DFT results

Heusler Co₂FeIn, -1% strain applied along the [111] axis by DFT-PBEsol => a-axis lattice constant 5.874 Å, volumetric mass density 9.458 g cm⁻³, average nearest-neighbor distance 2.517 Å, smallest first-neighbour distance of indium 2.532 Å, maximum first-shell bond length around indium 2.547 Å, mean lateral strain ε_lat 0.273 %; vs lab value: unstrained Co2FeIn (Fm-3m): a = 5.716 Å (diffraction)